{"compound": "TlTaS₃", "space_group": "Pnma, #62", "system": "N_S defect, Wyckoff 4c, x = 0.48, y = 0.25, z = 0.1", "method": "r2SCAN with HSE06 band edges", "remark": "further charges may be stable", "N_unpaired (q = 0)": 1, "N_unpaired (q = -1)": 0.00}
{"compound": "Ca₃PI₃(110)", "space_group": "I4₁32, #214", "system": "a half layer of Ca₂I₄ termination above PI₃", "method": "r2SCAN+rVV10", "surface energy γ [J/m²]": 0.41}
{"compound": "La₂TeS₂(01-11)", "space_group": "P-3m1, #164", "system": "S termination above La, from the bulk band edges", "method": "r2SCAN+rVV10", "CBM depth below vacuum [eV]": 3.33}
{"compound": "TbBi₂O₄Br", "space_group": "P4/mmm, #123", "system": "Se_Br defect, Δμ at the growth limit of lowest defect ΔHf", "method": "r2SCAN with HSE06 band edges", "remark": "further charges may be stable", "formation energy at the VBM for charge state 0 [eV]": 0.49, "formation energy at the VBM for charge state -1 [eV]": 1.58}
{"compound": "Ruddlesden-Popper Ba₂ZrO₄", "space_group": "I4/mmm, #139", "system": "Ni_Zr defect", "method": "r2SCAN with HSE06 band edges", "remark": "further charges may be stable", "ZPL of the conduction-band-to-defect transition (initial charge state -1) [eV]": 2.44, "reorganization energy for electron capture by the q = -1 defect [eV]": 0.98, "mean energy of the phonons coupled to electron capture by a center of charge -1 [meV]": 62, "lower-bound estimate of the Huang–Rhys parameter S for electron trapping in charge state -1": 15.6, "classical barrier for nonradiative electron capture in the -1 charge state [eV]": 0.55, "emission peak energy for radiative electron capture in charge state -1 [eV]": 1.46}
{"compound": "PtSeS", "space_group": "P-3m1, #164", "system": "random solid solution", "method": "r2SCAN+rVV10", "alloy formation energy relative to the end members [meV/atom]": 7.7, "interaction parameter Ω [eV per shared site]": 0.046, "crystallographic density Dx [g/cm³]": 8.42, "(V − V_Vegard)/V_Vegard [%]": 1.1}
{"compound": "monoclinic beta-MoO₃", "measured": "MoO3 (Pnma): volume = 12.69 Å³/atom (diffraction)", "method": "r2SCAN", "volume [Å³/atom]": 13.6}
{"compound": "SnNbSe2", "space_group": "P63/mmc", "system": "(10-11) surface, ending in Se over Se and Nb", "method": "r2SCAN", "vacuum work function [eV]": 4.61}
{"compound": "Sr₃MnSn₂O₉(01-11)", "space_group": "P-3m1, #164", "system": "MnSn₂O₆ termination above Sr₃O₃, from the bulk band edges", "method": "HSE06", "CBM depth below vacuum [eV]": 3.93}
{"compound": "GaS", "space_group": "R-3m, #166", "system": "Se_S defect, Δμ at the growth limit of lowest defect ΔHf", "method": "r2SCAN+rVV10 with HSE06 band edges", "midgap formation energy [eV]": 0.10}
{"compound": "CoGa₂Al(010)", "space_group": "Cmcm, #63", "system": "Al termination above 2 Ga", "method": "r2SCAN", "surface energy γ [J/m²]": 1.28}
{"compound": "CrSbTe₄", "space_group": "C2/m, #12", "method": "r2SCAN+rVV10", "absolute local spin moment on Cr including SOC [Bohr magnetons]": 3.08}
{"compound": "BaY₂O₄", "space_group": "Pnma, #62", "system": "Va_O defect, Wyckoff 4c, x = 0.07, y = 0.25, z = 0.57", "method": "r2SCAN with HSE06 band edges", "remark": "further charges may be stable", "N_unpaired (q = +2)": 0.00, "N_unpaired (q = +1)": 1, "N_unpaired (q = 0)": 0.00}
{"compound": "La3Ir0.875Nb0.125O7", "space_group": "Cmcm", "system": "random alloy", "method": "r2SCAN", "mean Ir–O NN distance [angstrom]": 1.99, "mean Nb–O NN distance [angstrom]": 2.00}
{"compound": "IrCuZn₂(100)", "space_group": "P4/mmm, #123", "system": "a half layer of CuZn termination above IrZn", "method": "r2SCAN", "surface energy γ [J/m²]": 1.87}
{"compound": "Y₂O₃", "space_group": "Ia-3, #206", "system": "diffusion of O-site Cl via O vacancies, bixbyite, +1 charge state", "method": "HSE06", "remark": "At the highest saddle the closed shell isn't the lowest electronic state; If the spin changes on the way, to 2 unpaired electrons, the barrier in r2SCAN could be as low as 2.29 eV", "three-dimensional migration energy [eV]": 2.50, "highest saddle-point energy for solute jumps [eV]": 2.18}
{"compound": "wurtzite CdS", "space_group": "P6₃mc, #186", "system": "neutral Va_S defect, S-rich limit", "method": "r2SCAN+rVV10", "unrelaxed formation energy E_f [eV]": 3.79, "change in net magnetisation [Bohr magnetons]": 0.0}
{"compound": "Sc₅Ge₄", "space_group": "Pnma, #62", "system": "Ca at infinite dilution", "method": "r2SCAN", "remark": "it replaces Sc", "solution energy referenced to the solute chemical potential at saturation [eV]": 0.35, "solute misfit volume [Å³ per solute atom]": 6.2}
{"compound": "ZnTe", "space_group": "P6₃mc, #186", "system": "Li_Zn defect, 2b position, (x, y, z) = (1/3, 2/3, 0.38), growth chemical potentials giving the defect its lowest E_form", "method": "r2SCAN+rVV10 with HSE06 band edges", "midgap formation energy [eV]": -0.21}
{"compound": "SmTiO₃(010)", "space_group": "Pnma, #62", "system": "a half layer of SmO termination above O, from the bulk band edges", "method": "r2SCAN+U", "remark": "4f levels left out", "CBM depth below vacuum [eV]": 1.38}
{"compound": "chalcopyrite AgAlSe2", "space_group": "I-42d", "system": "Mg on Al's site, in the growth that favours it most", "method": "r2SCAN with HSE06 band edges", "midgap formation energy [eV]": 0.15}
{"compound": "CaZnOS", "space_group": "P63mc", "system": "V on Zn's site", "method": "r2SCAN with HSE06 band edges", "remark": "further charges may be stable", "N_unpaired (q = +3)": 0.00, "N_unpaired (q = +2)": 1, "N_unpaired (q = +1)": 2, "N_unpaired (q = 0)": 3, "N_unpaired (q = -2)": 3}
{"compound": "GaAlSe₃", "space_group": "Cmc2₁, #36", "method": "r2SCAN+rVV10", "exfoliation energy per unit area [meV/Å^2]": 17.2, "exfoliation energy per atom [meV/atom]": 40, "ionization potential (IP) of the isolated layer [eV]": 6.44, "depth of the monolayer conduction band minimum below the vacuum level [eV]": 3.95}
{"compound": "cubic Ba₂YTaO₆(111)", "system": "a half layer of Y termination above BaO₃", "method": "r2SCAN", "surface energy γ [J/m²]": 1.62}